CdZnSSe (space group P3m1), uniaxial strain ε = -3.6% along [0001] by DFT-LDA -> energy relative to the unstrained cell 8.703 meV/atom, uniaxial stress, positive in tension -3.222 GPa
rock-salt LaTe by r2SCAN meta-GGA -> volume 34.2 Å³/atom [measured: volume 32.91 Å³/atom (diffraction)]
isoferroplatinum (Pt3Fe) by SCAN (remark: not the ground state) -> magnetic moment 1.19 μB/atom [measured: Fe0.25Pt0.75 (alloy, Fm-3m): saturation moment per atom 0.94 μB (4.2 K, magnetization)]
In2SeS (space group P-6m2) by PET-OMat-S+D3(BJ) (machine-learned potential) -> volume 27.9 Å³/atom
YLu3Fe4O12 (space group Pm) by r2SCAN meta-GGA -> largest spin moment on one atom 4.010 μB
YF3 (space group Pnma) by HSE06@PBE -> computed band gap 10.02 eV
wurtzite BN, biaxially strained by +2% in the (11-20) plane, cell otherwise fixed by DFT (PBEsol) (remark: without LO-TO splitting) -> highest zone-center phonon 1088 cm-1 [measured: unstrained BN (hexagonal layered (h-BN), P63/mmc): highest zone-centre phonon 1365 cm⁻¹ (powder, Raman spectroscopy)]
In2GaP3 (space group I-4m2) by PET-MAD-S 1.6 (machine-learned potential) -> volume 23.8 Å³/atom
Fe4Co3Pt (space group P4/mmm), -2% (100) biaxial strain by DFT (PBE) -> lattice constant c 2.822 Å, density 10.18 g/cm³, mean distance to the nearest neighbour 2.466 Å, shortest distance from Pt to its first shell of neighbours 2.600 Å, longest distance from Pt to its first shell of neighbours 3.016 Å, strain normal to the (100) plane 3.672 %
PrBiTe2Cl2 (space group P4mm) by PBE+D3(BJ) -> lattice constant a 4.464 Å, lattice constant c 8.234 Å, density 6.840 g/cm³, mean distance to the nearest neighbour 2.924 Å, shortest distance from Bi to its first shell of neighbours 2.948 Å, longest distance from Bi to its first shell of neighbours 3.298 Å
Na2Nb3S6Te (space group P-62m) by DFT-LDA -> volume 20.0 Å³/atom
LiBa6Sc (space group P-6m2) by PET-MAD-S 1.6 (machine-learned potential) -> formation energy 0.21 eV/atom
ZrTi3O8 (space group Cm) by DFT (PBE) -> lattice constant a 12.54 Å, lattice constant b 3.823 Å, lattice constant c 6.743 Å, density 3.891 g/cm³, mean distance to the nearest neighbour 1.883 Å, β of the conventional cell 106.7 °
FeNbTe3 (space group P2_1/m), (010)-layered antiferromagnetic order by PBE+D3(BJ) -> magnetic moment 0.00 μB/atom
CuSnO2 (space group P4mm) by r2SCAN+rVV10 (remark: doubtful: it relaxed to a cell whose proportions differ from the given one's by over 8%) -> volume 15.8 Å³/atom
MgHgZn2S4 (space group P3m1), P3m1 order with 40% unlike pairs by HSE06@PBE -> computed band gap 1.92 eV
face-centered cubic Cu by DFT-LDA -> volume 10.8 Å³/atom [measured: volume 11.81 Å³/atom (diffraction)]
spinel MgFe2O4 by PBE+U -> formation energy -2.12 eV/atom [measured: formation enthalpy -1440 kJ/mol (magnesioferrite, 298 K)]
TiTaC2 (space group R-3m) by DFT (PBEsol) -> density of states within about 0.2 eV of the Fermi level 0.292 states/eV per atom, mean Fermi velocity 6.745 10⁵ m/s
quartz-type GaAsO4 by DFT (PBEsol) -> computed band gap 3.18 eV
anti-CdI2-type Ti2O (space group P-3m1) by DFT (PBEsol) -> resistivity times mean free path, ρλ (in the basal plane) 22.40 10⁻¹⁶ Ω m², resistivity times mean free path, ρλ (along c) 10.65 10⁻¹⁶ Ω m²
Na2InSn (space group F-43m) by DFT-LDA -> density of states within about 0.2 eV of the Fermi level 0.595 states/eV per atom, mean Fermi velocity 6.707 10⁵ m/s
Ge11Sn (space group Cm) by MS2 (remark: doubtful: it includes the strain energy of another functional's geometry) -> formation energy 0.03 eV/atom
ScBN2 (space group P4/mmm) by DFT (PBE) -> elastic constant C33 325.1 GPa, elastic constant C44 109.8 GPa
LaB2O4Cl (space group P-1), at 8 GPa by r2SCAN meta-GGA (remark: doubtful) -> hole mass (harmonic mean over directions) 2.032 m_e
K4SbNbO6 (space group P3) by DFT-LDA (remark: doubtful) -> hole mass (harmonic mean over directions) 6.121 m_e
IrRh3 (space group P-6m2) by DFT (PBEsol) -> computed band gap 0.00 eV
PdAu2Cu (space group P3m1), at 8 GPa by DFT (PBE) -> volume 15.3 Å³/atom
hexagonal Na3Bi (space group P6_3/mmc) by DFT (PBE) -> volume 31.5 Å³/atom
In2AlGaO6 (space group R3) by DFT (PBEsol) -> density 6.587 g/cm³, mean distance to the nearest neighbour 1.957 Å, lattice constant a 5.209 Å, lattice constant c 13.59 Å, mean distance from the In site to its 6 nearest neighbours 2.188 Å
AlB3N4 (space group P3m1), -1% biaxial strain in the (11-20) plane by DFT (PBE) (remark: doubtful) -> hole mass (harmonic mean over directions) 1.004 m_e
AlCu (space group Pmmn) by EAM (force field) (remark: doubtful: it relaxed to a cell whose proportions differ from the given one's by over 8%; without LO-TO splitting) -> highest zone-center phonon 282 cm-1